DFT results

1. hexagonal Hf2CAs (#194): rev-vdW-DF2 atomic volume 15.7 A^3/atom
2. rhombohedral Al4InP3As2 (#160): GFN1-xTB (tight binding) atomic volume 22.5 A^3/atom
3. Nb2Ta2CN2 (Imm2): SevenNet-0 (machine-learned potential) atomic volume 12.3 A^3/atom
4. ilmenite-type SnMnO3: r2SCAN (remark: not the ground state) atomic volume 12.0 A^3/atom; vs experiment: volume 12.02 Å³/atom (diffraction)
5. tetragonal TiGeO4 (#119): PET-OMAD-S (machine-learned potential) atomic volume 11.0 A^3/atom
6. LaRu2SiAs (I4mm): PET-MAD-S 1.6 (machine-learned potential) atomic volume 18.2 A^3/atom
7. rock-salt SrO, uniaxial strain ε = +1.5% along [001]: LDA atomic volume 16.4 A^3/atom; vs experiment: unstrained SrO (Fm-3m): volume 17.19 Å³/atom (298 K, diffraction)
8. tetragonal YZr2Rh intermetallic (#99): MACE-MPA-0 (machine-learned potential) atomic volume 22.3 A^3/atom
9. CdS (P63mc), at 3 GPa: SevenNet-l3i5 (machine-learned potential) atomic volume 24.9 A^3/atom; vs experiment: CdS (F-43m) at ambient pressure: volume 24.81 Å³/atom (diffraction)
10. tetragonal WCo3In2 intermetallic (#123): AM05 atomic volume 13.8 A^3/atom
11. orthorhombic CoIrGeSi (#31): optB86b-vdW atomic volume 13.9 A^3/atom
12. trigonal Ge2Sn4Se5Te (#156): PBEsol atomic volume 25.5 A^3/atom